Calculated properties

hexagonal molybdenum dinitride [P6<sub>3</sub>/mmc] (at 15 GPa) was studied in PBEsol (remark: without LO-TO splitting), where its highest-frequency Γ mode without LO–TO splitting equals 1215 cm^-1. Within PET-MAD-S 1.6 (machine-learned potential), tetragonal ordered Sn<sub>2.5</sub>Ge<sub>0.5</sub>C<sub>2</sub> [I-4m2] is found to have an arithmetic mean of the Voigt and Reuss shear moduli of 53.16 GPa, an E<sub>VRH</sub> of 137.3 GPa, a stiffness matrix element C11 of 193.6 GPa, a stiffness matrix element C12 of 47.89 GPa, a stiffness matrix element C13 of 84.61 GPa and a stiffness matrix element C33 of 163.5 GPa. trigonal Ta<sub>2</sub>PbBa<sub>3</sub>O<sub>9</sub> [P-3m1] was studied in MACE-MPA-0 (machine-learned potential), where its B<sub>0</sub> equals 110 GPa. Within r²SCAN, tetragonal GaHg<sub>2</sub>NaTe<sub>4</sub> [I-42m] is found to have a direction-averaged hole mass m<sub>h</sub> (harmonic mean) of 0.167 m₀. rhombohedral ScSbS<sub>3</sub> [R3c] was studied in BLYP, where its volume equals 25.5 Å³/atom. monoclinic BiZrSe [C2/m] was studied in HSE06, where its calculated band gap E<sub>g</sub> equals 0.00 eV. tetragonal Ag<sub>2</sub>Cs<sub>3</sub>Cl<sub>2</sub>Br<sub>3</sub> [I4/mmm] (-2% uniaxial strain along [110]) was studied in r²SCAN, where its min. optical phonon freq. at Γ (imag. as negative) equals 15.16 cm^-1, its relative permittivity ε<sub>r</sub> (electronic contribution, averaged over directions) equals 2.901 and its long-wavelength index of refraction (isotropic average) equals 1.703. monoclinic Ga<sub>3</sub>BNSb<sub>3</sub> [Cm] was studied in PBEsol, where its θ<sub>D</sub>^el equals 236.4 K. Within r²SCAN, hexagonal NiZrSb [P6<sub>3</sub>mc] is found to have a room-temperature resistivity of 34.3 μΩ cm. trigonal PbSnGe<sub>2</sub>Te<sub>6</sub> [P312] (+1% biaxial strain in the (0001) plane, other dimensions held) was studied in LDA, where its average DOS within approximately ±0.2 eV of the Fermi level equals 0.394 states/eV per atom, its strain energy equals 1.669 meV atom⁻¹ and its mean biaxial stress (tension positive) equals 0.814 GPa. tetragonal ordered Sn<sub>0.5</sub>Ge<sub>1.5</sub>Pb<sub>3</sub> [I-4m2] was studied in HSE06, where its average DOS within approximately ±0.2 eV of the Fermi level equals 0.183 states/eV per atom. tetragonal Al<sub>2</sub>Co<sub>3</sub>V [P4/mmm] (+2.4% uniaxial strain along [001], other dimensions held) was studied in PET-OMat-S (machine-learned potential), where its strain energy equals 5.156 meV atom⁻¹ and its tension-positive uniaxial stress equals 5.590 GPa. Within HSE06, tetragonal BiZn<sub>4</sub>CsAs<sub>2</sub> [P4/mmm] (at 2 GPa) (remark: without LO-TO splitting) is found to have a highest-frequency Γ mode without LO–TO splitting of 225 cm^-1. tetragonal AgCsI<sub>2</sub> [P4/nmm] was studied in r²SCAN+D4, where its min. optical phonon freq. at Γ (imag. as negative) equals 19.83 cm^-1, its relative permittivity ε<sub>r</sub> (electronic contribution, averaged over directions) equals 3.743 and its long-wavelength index of refraction (isotropic average) equals 1.935. Within r²SCAN, tetragonal InRu<sub>3</sub>V<sub>2</sub> [P4/mmm] is found to have a volume of 14.5 Å³/atom. cubic antiperovskite InMn<sub>3</sub>N was studied in PBEsol, where its net magnetization equals 0.63 Bohr magnetons per atom. In the lab, it shows a saturation moment per atom of 0.618 μB (perovskite, ferromagnetic, per Mn atom). Within PET-OMAD-S (machine-learned potential), tetragonal Ga<sub>2</sub>NbTi [P4/mmm] is found to have a volume of 15.5 Å³/atom. Within EAM (force field), tetragonal Au<sub>3</sub>Fe [I4/mmm] is found to have a stiffness matrix element C44 of 65.35 GPa, a Poisson's ratio (Voigt–Reuss–Hill average) of 0.386, a v<sub>L</sub> (polycrystal) of 3.729 km/s, a shear sound speed (polycrystalline) of 1.608 km/s and a θ<sub>D</sub>^el of 216.9 K. orthorhombic Al<sub>7</sub>Ir [Cmmm] was studied in PET-MAD-S 1.6 (machine-learned potential), where its E<sub>form</sub> equals -0.25 eV/atom. hexagonal zirconium(III) nitride [P-62m] was studied in r²SCAN-L, where its volume equals 13.2 Å³/atom. When ZrN (Fm-3m) is measured, the volume is 11.99 Å³/atom (diffraction). tetragonal Zn<sub>2</sub>ZrAl [P4/mmm] was studied in PBEsol, where its volume equals 16.3 Å³/atom. Within WC, Ga2AlB3N2Sb4 [Cm] (on the lattice of Ga2AlB3N2As4) is found to have an average DOS within approximately ±0.4 eV of the Fermi level of 0.312 states/eV per atom. Within r²SCAN+rVV10, orthorhombic ordered Mg<sub>0.5</sub>Cd<sub>0.25</sub>Zn<sub>0.25</sub>S [Amm2] is found to have a volume of 22.3 Å³/atom. Ga3AlP2As2 [R3m] (+1% biaxial strain in the (11-20) plane) was studied in PBEsol, where its strain energy equals 2.187 meV atom⁻¹ and its mean biaxial stress (tension positive) equals 1.619 GPa. monoclinic Na<sub>2</sub>AsInTe<sub>4</sub> [P2/m] was studied in r²SCAN, where its electron effective mass equals 0.27 m₀. monoclinic AuLiP<sub>2</sub> [Cm] was studied in MACE-MPA-0 (machine-learned potential), where its B<sub>0</sub> equals 39 GPa. RbLiTeO4 [I-4] was studied in AM05, where its electron effective mass equals 0.72 m₀. Within LDA (VWN), tetragonal ZnBa<sub>2</sub>Te<sub>2</sub>F<sub>2</sub> [P-4m2] is found to have a calculated band gap E<sub>g</sub> of 1.37 eV. Within SCAN+rVV10, ZnIn2SiO6 [R-3] is found to have an E<sub>form</sub> of -2.09 eV/atom. rhombohedral SnIn<sub>2</sub>S [R-3m] was studied in r²SCAN, where its average DOS within approximately ±0.2 eV of the Fermi level equals 0.413 states/eV per atom and its Fermi-surface average of v<sub>F</sub> equals 9.117 10⁵ m/s. Within r²SCAN, Ag2Cd2In2TeSe5 [P1] is found to have a calculated minimum direct band gap of 0.228 eV. Within AM05, rhombohedral In<sub>3</sub>Ba<sub>2</sub>Ge [R-3m] is found to have a volume of 28.3 Å³/atom.